First-principles data

| crystal | space group | system | theory | remark | net magnetic moment [μB/atom] | lab value |
|---|---|---|---|---|---|---|
| Co3CdN | Pm-3m | - | r²SCAN | - | 0.76 | - |
| NbRu2Mn | #225 | - | HSE06 | - | 1.10 | - |
| VSnS2Se2 | #164 | - | r²SCAN | - | 0.17 | - |
| VOBr | Pmmn | - | r2SCAN+D3(BJ) | - | 0.67 | - |
| full-Heusler ScCo2Sn | - | - | LDA (VWN) | - | 0.26 | saturation moment per atom = 0.255 μB (at 4.2 or 5 K) |
| Heusler NbCo2Al | Fm-3m | - | BEEF-vdW | - | 0.50 | saturation moment per atom = 0.338 μB (at 4.2 or 5 K) |
| Mn6AlGaN2 | #225 | - | optB88-vdW | - | 0.57 | - |
| ZrV2N3 | #123 | using the ZrTi2N3 cell parameters | r2SCAN+rVV10 | - | 0.60 | - |
| B2 CoFe | Pm-3m | - | WC | - | 2.27 | saturation moment per atom = 2.35 μB (CsCl type (B2), atomically ordered) |
| HfCo2Ag | #123 | using the HfCo2Cu cell parameters | r2SCAN+SOC | - | 0.22 | - |
| Ru5Al2 | R-3m | - | PBEsol+SOC | - | 0.23 | - |
| Na4IrO4 | #12 | - | HSE06 | - | 0.33 | - |
| MgNiO2 | #47 | ε = -4.5% along [001], all other strain components zero | HSE06 | - | 0.00 | - |
| cubic spinel MgV2O4 | - | [001] axis strained uniaxially by -0.8% | PBEsol | not the ground state | 0.54 | - |
| NbMn4Cd | #216 | - | PBEsol | - | 0.40 | - |
| Co2FeAl | Fm-3m | -3% biaxial strain in the (001) plane | rMS-RPBEl | - | 1.25 | unstrained Co2FeAl (Fm-3m): saturation moment per atom = 1.38 μB (at 4.2 or 5 K) |
| D03 trimanganese silicide | - | - | vdW-DF-cx | - | 0.32 | - |
| infinite-layer LaNiO2 | - | -1.6% biaxial strain parallel to (001) | PBEsol | doubtful | 0.03 | - |
| CsErS2 | #166 | under biaxial strain of +2.4% in the (0001) plane, other dimensions fixed | HSE06 | - | 0.75 | - |
| FeCoSi2 | #123 | - | PBEsol | - | 0.24 | - |
| LaMnSbO6 | #149 | - | r²SCAN | - | 0.33 | - |
| Gadox (gadolinium oxysulfide) | - | - | PBEsol+U | - | 2.80 | - |
| CoIrAg | I4mm | - | PBEsol | - | 0.56 | - |
| Au2RuBr6 | #148 | using the Ag2RuBr6 cell parameters | HSE06 | - | 0.22 | - |
| SrCaMnSeO6 | #82 | - | r²SCAN | not the ground state | 0.30 | - |
| TiAl3-type VPt3 | - | [110] axis strained uniaxially by +1.5% | r²SCAN | - | 0.26 | unstrained VPt3 (I4/mmm): saturation moment per atom = 0.025 μB (4.2 K, high-field magnetization to 150 kOe) |
| Pt2RhCu3 | P4/mmm | - | vdW-DF2 | - | 0.14 | - |
| SrNi2Cu3 | #191 | using the SrNi2Zn3 cell parameters | LAK | - | 0.05 | - |
| Ca2ZrFeO6 | #225 | using the Ba2ZrFeO6 cell parameters | PBEsol | - | 0.20 | - |
| Ti3Mn2Fe | P4/mmm | +3% biaxial strain in the (001) plane | r²SCAN | doubtful | 0.53 | - |
| LiRuF6 | P312 | +3% biaxial strain in the (11-20) plane | DD-PBE0 | - | 0.38 | - |
| TaVCo2Sb2 | #115 | - | optB86b-vdW+SOC | - | 0.33 | - |